DFT results

Formula & Symmetry & Functional & Remark & Result & experimental value \\
\hline
trigonal TaWGe & P3m1, no. 156 & PBEsol & without LO-TO splitting & highest optical phonon frequency at Γ 251 cm^-1 & - \\
delta-TiH₂ & Fm3̄m, no. 225 & PBE & without LO-TO splitting & highest optical phonon frequency at Γ 1292 cm^-1 & - \\
cubic GaP & - & PET-MAD-S 1.6 (machine-learned potential) & - & Tr(κL)/3 at 300 K 98.31 W/mK; mean κ_lat of the monoisotopic crystal at T = 300 K 107.6 W/mK & thermal conductivity 77 W/(m K) (zincblende, 298 K) \\
hexagonal LaI & P6₃/mmc, no. 194 & PBE & - & average volume per atom 33.7 Å3/atom & volume 32.46 Å³/atom (diffraction) \\